Calculated properties

As measured, unstrained Ba2BiSbO6 (R-3) has a volume of 15.66 Å³/atom (diffraction). PBEsol+D3(BJ) predicts that rhombohedral double perovskite Ba2BiSbO6 (-1% biaxial strain in the (0001) plane) has a V/N of 15 Å³/atom.
DFT-PBEsol predicts that Ga2AlN2P [P3m1, #156] (+2% biaxial strain in the (11-20) plane) has a V/N of 14 Å³/atom.
MACE-MPA-0 (machine-learned potential) predicts that Zn2GaAl [C2/m, #12] (at 12 GPa) has a V/N of 14 Å³/atom.
DFT-PBEsol predicts that Cs2SI4Br2 [I4/mmm, #139] has a V/N of 37 Å³/atom.
DFT-r2SCAN predicts that La2Pd2SnAs [P-6m2] (at 2 GPa) has a V/N of 24 Å³/atom.
DFT-HSE06 gives BaCaBiH [P-6m2, #187] a V/N of 30 Å³/atom.
r²SCAN+D3(BJ)-ATM predicts that K2Li2TiTe4 [C222, #21] has a V/N of 32 Å³/atom.
SevenNet-l3i5 (machine-learned potential) predicts that Cs2KYNb2O8 [P3m1] has a V/N of 21 Å³/atom.
optPBE-vdW gives SiSn [P-4m2, #115] a V/N of 28 Å³/atom.
PET-OMat-S (machine-learned potential) gives In2Ga2SbN5 [R3m, #160] a V/N of 15 Å³/atom.
When ZnSe (F-43m) is measured, the volume is 22.76 Å³/atom (diffraction). r²SCAN+D3(BJ) gives zinc-blende ZnSe [F-43m] a V/N of 22 Å³/atom.
DFT-r2SCAN gives CuCdInS3 [Cm, #8] a V/N of 23 Å³/atom.